DFT results

We ran PBE on MnPtCoNi5 (space group Pmmm, no. 47) and found that its magnetic moment is 0.97 μB per atom. We ran r2SCAN on Cr4MnFeB4 (space group P4/m, no. 83) (on the lattice of Mo4MnFeB4) and found that its magnetic moment is 0.76 μB per atom. We ran WC on Fe3Co (space group Cmmm, no. 65) (+0.8% uniaxial strain along [100]) and found that its magnetic moment is 2.16 μB per atom. In the lab, unstrained Fe3Co (phase not stated) shows a saturation moment per atom of 2.5 μB (approximate peak value of Fe-Co alloys near this composition). When TmSb (space group Fm-3m) is calculated with r2SCAN+rVV10, the magnetic moment is 0.85 μB per atom. When PrFe2Ge2 (space group I4/mmm, no. 139) (+2.25% shear strain between [100] and [001]) is calculated with PBEsol (remark: doubtful), the magnetic moment is 0.31 μB per atom. As measured, unstrained PrFe2Ge2 (I4/mmm) has a saturation moment per atom of 0.6 μB (in a saturating field, along c, 2 K, SQUID magnetisation at 55 kOe). We ran PBE on BiVS4 (space group P-6m2, no. 187) (spins alternating (0001) planes) and found that its magnetic moment is 0.00 μB per atom. We ran PBEsol on Ba2LaRuO6 (space group P-1, no. 2) and found that its magnetic moment is 0.30 μB per atom. We ran r2SCAN on Na2Cu2TeO6 (space group C2/m, no. 12) (+1.5% uniaxial strain along [001]) and found that its magnetic moment is 0.00 μB per atom. When NiAg (space group P63/mmc, no. 194) is calculated with LDA (remark: doubtful), the magnetic moment is 0.05 μB per atom. When Cr2ZrTiN4 (space group Pmm2) is calculated with PBE, the magnetic moment is 0.54 μB per atom. When RbTlMnO4 (space group P1) is calculated with r2SCAN, the magnetic moment is 0.14 μB per atom. We ran revTPSS on MnFePd3Pt3 (space group P2/m, no. 10) and found that its magnetic moment is 1.10 μB per atom. When L10 iron platinum (+1.5% biaxial strain in the (001) plane) is calculated with SCAN, the magnetic moment is 1.79 μB per atom. Measurements on unstrained FePt (P4/mmm) find a net moment of 1.7 μB/atom. We ran PBE on FeCo3 (space group Pm-3m, no. 221) and found that its magnetic moment is 1.86 μB per atom. We ran LDA on MnCoPdNi (space group Pmm2) and found that its magnetic moment is 1.28 μB per atom. When Fe6Cd4SbO12 (space group Fmm2, no. 42) is calculated with PBE+U, the magnetic moment is 0.00 μB per atom. We ran vdW-DF-cx on Rb2CuCl4 (space group Cmce) and found that its magnetic moment is 0.13 μB per atom. We ran HSE06 on Cd2MnSeTe2 (space group Imm2, no. 44) and found that its magnetic moment is 0.83 μB per atom. We ran RPBE on a sheet of VSSe (on the lattice of TiSSe) and found that its magnetic moment is 0.35 μB per atom. We ran LAK on manganese disulfide (space group Pa-3, no. 205) (-2.25% uniaxial strain along [111]) and found that its magnetic moment is 0.33 μB per atom. When Rb2LiFeF6 (space group R-3m) is calculated with r2SCAN, the magnetic moment is 0.50 μB per atom. We ran r2SCAN on mullite-type Bi2Fe2Ga2O9 and found that its magnetic moment is 0.00 μB per atom. We ran PBE on LiVP3O10H (space group C2, no. 5) and found that its magnetic moment is 0.12 μB per atom. We ran PBE on Co3PdFe3 (space group R3, no. 146) and found that its magnetic moment is 1.86 μB per atom. When VSnSe4 (space group P3m1, no. 156) is calculated with LDA, the magnetic moment is 0.18 μB per atom. We ran r2SCAN on Mn2AuPd (space group Pmmm) and found that its magnetic moment is 0.00 μB per atom. We ran LDA on HfNbTi2O8 (space group Cmm2, no. 35) (at 10 GPa) and found that its magnetic moment is 0.00 μB per atom. When Co2TeS2O8 (space group C2/c, no. 15) is calculated with r2SCAN, the magnetic moment is 0.00 μB per atom. We ran r2SCAN0 on VF2 (space group P42/mnm) (+1% biaxial strain in the (001) plane, other dimensions held) and found that its magnetic moment is 1.00 μB per atom. When Co3Ni4Cu3 (space group P3m1, no. 156) (-3% biaxial strain in the (0001) plane, other dimensions held) is calculated with r2SCAN, the magnetic moment is 0.78 μB per atom. When Sr2FeO3Cl (space group P4/nmm, no. 129) is calculated with PBEsol, the magnetic moment is 0.62 μB per atom. We ran AM05+U on TiV2NbO8 (space group Pmmm, no. 47) (at 10 GPa) and found that its magnetic moment is 0.23 μB per atom.